Calculated properties

1. tetragonal ZrTiPd (P4/nmm), +1.6% biaxial strain parallel to (001), zero out-of-plane strain: HSE average DOS within approximately ±0.2 eV of the Fermi level 0.570 states/eV per atom, ΔE vs. the undeformed cell 8.392 meV atom⁻¹, average in-plane stress (tensile positive) 4.573 GPa
2. cubic TaHfWMo (F-43m), at the lattice parameters of TaNbWMo: mBEEF average DOS within approximately ±0.2 eV of the Fermi level 1.024 states/eV per atom, ⟨v_F⟩ 6.040 10⁵ m/s
3. cubic CrFeCoPb (F-43m): r2SCAN+rVV10 formation energy from the elements 0.6 eV/atom
4. tetragonal Y4RuCo (I422): PBEsol+DMFT maximum dynamically screened moment of a d shell in the paramagnetic state 0.156 Bohr magnetons, maximum short-time (τ = 0) d-shell moment 1.457 Bohr magnetons, mass enhancement factor 1.080
5. hexagonal barium disilicide (P6/mmm): GGA-PBEsol average DOS within approximately ±0.2 eV of the Fermi level 0.582 states/eV per atom, ⟨v_F⟩ 5.675 10⁵ m/s
6. AgLaO2 (P63/mmc): r²SCAN V/N 16 A^3/atom
7. wolframite-type scandium niobate: evGW0@r2SCAN theoretical lowest direct band-gap energy E_dir 5.618 eV [experiment: optical gap 4.8 eV (from a fit with excitons, not a Tauc plot, at room temperature, by diffuse reflectance, on a powder)]
8. tetragonal La5YAu4Cd2 (I4mm), at the lattice parameters of La5YAu4Zn2: r²SCAN (remark: without LO-TO splitting) highest Γ-point phonon frequency 144 cm-1
9. SrPtZn2Si (I4mm): optB88-vdW V/N 20 A^3/atom
10. orthorhombic Ti2TaMo3 (Cmmm), uniaxially strained by +1% along [100]: GGA-PBEsol min. optical phonon freq. at Γ (imag. as negative) 121.8 cm-1
11. tetragonal Ti3MoAl2 (P4/mmm): r²SCAN V/N 16 A^3/atom
12. rhombohedral HgZn2S3 (R3m): r²SCAN formation energy from the elements -0.7 eV/atom
13. TaZrCrRu (P4mm): BEEF-vdW formation energy from the elements -0.3 eV/atom
14. Ca2N2F (C2/c), -2% biaxial strain in the (001) plane: r²SCAN theoretical band gap E_g 0.0 eV
15. AlB3PNAs2 (Cm): GFN1-xTB (tight binding) transverse sound velocity v_t of the polycrystalline aggregate 4.356 km s⁻¹, Debye temperature Θ_D from the average sound velocity 618.8 K
16. tetragonal Cu2Bi2O2SSe (P4mm), uniaxially strained by -1.2% along [001]: r2SCAN+D3(BJ) lattice parameter along the a axis 3.886 Å, c 8.634 Å, mass per unit volume 8.764 g/cc, mean nearest-neighbour distance 2.347 Å, shortest center-to-vertex distance in the S coordination polyhedron 2.342 Å, distance from S to its farthest first-shell neighbor 2.342 Å